r2SCAN meta-GGA gives Ba₄MgSi₂N₆ (No. 70) an elastic shear modulus of 31 GPa and an E of 83 GPa. r2SCAN+rVV10 gives GaSiAs (No. 44) an elastic shear modulus of 54 GPa and an E of 131 GPa. r2SCAN+rVV10 gives cubic germanium telluride (No. 225) an elastic shear modulus of 48 GPa and an E of 110 GPa. Measurements on GeTe (R3m) find a shear modulus of 20 GPa (resonant ultrasound spectroscopy at room temperature) and a Young's modulus of 50.9 GPa (resonant ultrasound spectroscopy at room temperature). r2SCAN+rVV10 gives Co (Fm-3m) an elastic shear modulus of 111 GPa and an E of 284 GPa. In the lab, it shows a Young's modulus of 199.7 GPa (β (fcc), 298 K). In the lab, Co (P63/mmc) shows a shear modulus of 74.82 GPa (polycrystal, 298 K). r2SCAN meta-GGA gives potassium tetraborate (No. 2) an elastic shear modulus of 25 GPa and an E of 63 GPa. r2SCAN meta-GGA predicts that tetragonal molybdenum disilicide has an elastic shear modulus of 196 GPa and an E of 454 GPa. In the lab, it shows a shear modulus of 162.9 GPa (tetragonal, 298 K, sample density 5.966 g/cm3, about 95% dense) and a Young's modulus of 407 GPa. r2SCAN meta-GGA gives Mn₂FeAl₃ (No. 123) an elastic shear modulus of 80 GPa and an E of 196 GPa. r2SCAN meta-GGA gives CeHfNi₂ (No. 38) an elastic shear modulus of 35 GPa and an E of 95 GPa.